{"formula": "HfNi4", "sg": "I4/m", "case": "in the unit cell of TaNi4", "xc": "r²SCAN", "remark": "without LO-TO splitting", "highest zone-center phonon [cm⁻¹]": 272}
{"formula": "TaWMo2", "sg": "Cmmm", "xc": "r²SCAN+D3(BJ)-ATM", "density of states within about 0.2 eV of the Fermi level [states/eV per atom]": 0.398, "mean Fermi velocity [10⁵ m/s]": 7.627}
{"formula": "CaMg2VO4", "sg": "Cmmm", "xc": "HISS", "remark": "not the ground state", "calculated band gap [eV]": 2.93}
{"formula": "VGaF3", "sg": "Pm-3m", "xc": "PBEsol+DMFT", "largest lasting moment of a d shell in the paramagnet [μB]": 2.948, "largest instantaneous moment of a d shell [μB]": 2.990}
{"formula": "Pb4HgZnTe6", "sg": "P3m1", "xc": "PBEsol", "calculated smallest direct gap [eV]": 0.647}
{"formula": "In2Ga3AsBi4", "sg": "R3m", "xc": "HSE06", "volume [Å³ per atom]": 32.7}
{"formula": "InAlSb2", "sg": "P-4m2", "case": "ε_biax = +2% in the (001) plane", "xc": "PET-OMAD-S (machine-learned potential)", "volume [Å³ per atom]": 32.3}
{"formula": "ErZrTi2P2", "sg": "I4mm", "xc": "HSE06", "calculated band gap [eV]": 0.00}
{"formula": "Ti3Ge", "sg": "I4/mmm", "xc": "r²SCAN", "phonon-limited resistivity at 300 K [μΩ cm]": 48.6}
{"formula": "NiSnO3", "sg": "R-3", "case": "uniaxial strain ε = -2.25% along [11-20]", "xc": "PBEsol+DMFT", "largest lasting moment of a d shell in the paramagnet [μB]": 1.888, "largest instantaneous moment of a d shell [μB]": 1.919}
{"formula": "MgO", "sg": "Fm-3m", "case": "+2% uniaxial strain along [001], other dimensions held", "xc": "PET-OMAD-S (machine-learned potential)", "energy relative to the unstrained cell [meV/atom]": 3.205, "uniaxial stress, positive in tension [GPa]": 5.204}
{"formula": "CdAl4P4Te", "sg": "R3m", "case": "+1% uniaxial strain along [11-20]", "xc": "r²SCAN", "lattice constant a [Å]": 3.963, "lattice constant c [Å]": 50.18, "density [g/cm³]": 3.422, "mean distance to the nearest neighbour [Å]": 2.421, "shortest distance from P to its first shell of neighbours [Å]": 2.385, "longest distance from P to its first shell of neighbours [Å]": 2.486}
{"formula": "LaAgOSe", "sg": "P4/nmm", "case": "uniaxial strain ε = +2% along [001]", "xc": "PBEsol", "energy relative to the unstrained cell [meV/atom]": 1.402, "uniaxial stress, positive in tension [GPa]": 1.184}
{"formula": "Sn4SiGe3", "sg": "Pmm2", "xc": "r²SCAN", "volume [Å³ per atom]": 28.3}
{"formula": "Sn2PbSSeTe", "sg": "I4mm", "xc": "PBEsol", "formation energy [eV per atom]": -0.40}
{"formula": "NbIr3", "sg": "P6_3/mmc", "xc": "PBEsol+DMFT", "largest lasting moment of a d shell in the paramagnet [μB]": 0.000, "largest instantaneous moment of a d shell [μB]": 1.700, "mass enhancement of the quasiparticles": 1.009}
{"formula": "MgNbVO2F8", "sg": "Cm", "case": "uniaxial strain ε = +1.2% along [100]", "xc": "r²SCAN+D3(BJ)", "remark": "doubtful: two programs disagree under rVV10", "lattice constant c [Å]": 7.580}
{"formula": "wurtzite GaN", "sg": "P63mc", "case": "+4.5% shear strain between [1-100] and [11-20]", "xc": "PBEsol", "remark": "without LO-TO splitting", "highest zone-center phonon [cm⁻¹]": 677, "experimental value": "unstrained GaN (P63mc): highest zone-centre phonon 692 cm⁻¹ (300 K, inelastic x-ray scattering)"}
{"formula": "K3AlGa2O6", "sg": "C2/m", "xc": "r²SCAN", "lowest optical phonon at the zone centre (negative if imaginary) [cm⁻¹]": 127.8, "mean electronic relative permittivity": 3.330, "long-wavelength refractive index (mean over directions)": 1.825}
{"formula": "BaVF6", "sg": "R-3m", "xc": "TASK", "magnetic moment [μB per atom]": 0.12}
{"formula": "Au3TaSSe3", "sg": "R3m", "xc": "r²SCAN+D3(BJ)-ATM", "electron effective mass [electron masses]": 0.20}
{"formula": "CsCl3", "sg": "R-3m", "xc": "MACE-MPA-0+D3(BJ) (machine-learned potential)", "formation energy [eV per atom]": -1.25}
{"formula": "Na8Se3O", "sg": "Pm-3m", "xc": "PBEsol", "electron effective mass [electron masses]": 0.24}
{"formula": "HfInSeS", "sg": "R3m", "xc": "PBEsol", "density of states within about 0.2 eV of the Fermi level [states/eV per atom]": 0.421, "mean Fermi velocity [10⁵ m/s]": 5.051}
{"formula": "InGeTe2", "sg": "R-3m", "case": "ε_biax = +3% in the (0001) plane", "xc": "rev-vdW-DF2", "volume [Å³ per atom]": 30.2}
{"formula": "Ti2TaMo3", "sg": "P2/m", "xc": "r²SCAN", "phonon-limited resistivity at 300 K [μΩ cm]": 24.5}
{"formula": "Pd5InGe", "sg": "P4/mmm", "xc": "optB88-vdW", "volume [Å³ per atom]": 16.5}
{"formula": "K4GaI5", "sg": "I4", "case": "in the unit cell of Rb4GaI5", "xc": "LDA", "calculated band gap [eV]": 3.29}
{"formula": "SrLaAu2Ga2", "sg": "P-3m1", "xc": "PBEsol", "density of states within about 0.2 eV of the Fermi level [states/eV per atom]": 0.823}
{"formula": "CaCO3", "sg": "Imm2", "xc": "HSE06", "volume [Å³ per atom]": 12.1, "experimental value": "CaCO3 (R-3c): volume 12.27 Å³/atom (diffraction)"}
{"formula": "GeSiC2", "sg": "P-4m2", "case": "at 2.5 GPa", "xc": "r²SCAN0", "calculated smallest direct gap [eV]": 3.599}
{"formula": "RhGe2", "sg": "I4/mcm", "xc": "HISS", "calculated band gap [eV]": 0.00}